Calculated properties

Compound  Symmetry  Case  Theory  Result  experimental value
GeSnS2Se2  -  two-dimensional structure, uniaxial strain of -2.4% parallel to the shortest primitive vector  HSEsol  calculated energy gap 0.85 eV  -
Bi2Se3  Pnma  +2% biaxial strain in the (100) plane  PBE+D3(BJ)  E_strained − E_unstrained 5.082 meV per atom; direction-averaged in-plane stress σ_ip (positive for tension) 1.454 GPa  -
CaTiO3  P4mm, tetragonal  -  MACE-MPA-0 (machine-learned potential)  V/N 13.1 Å³/atom  CaTiO3 (Pnma): volume 11.17 Å³/atom (298 K, diffraction)
Sc2InN3  Immm, orthorhombic  uniaxial [010] strain of -1%  GGA-PBE  unit-cell edge length a 3.262 Å; b-axis length 4.543 Å; unit cell dimension c 9.718 Å; crystallographic density D_x 5.691 g/cc; average nearest-neighbour interatomic distance 2.243 Å; d_min(In–first shell) 2.271 Å  -